crystal, space group, case, functional, result, lab value
monoclinic KO3Cl, -, "point defect F_Cl, substitution level 1/8", HSE06@PBE, calculated widest gap near the Fermi level 4.433 eV; calculated gap between filled and empty levels 4.433 eV, undoped KO3Cl (P21/m): band gap = 8.0 eV (reflection and photoemission yield spectra)
ordered Bi2S1.5Te1.5, #12, "sheet, 1 monolayer", PBE+D3(BJ), ionization potential 5.71 eV, -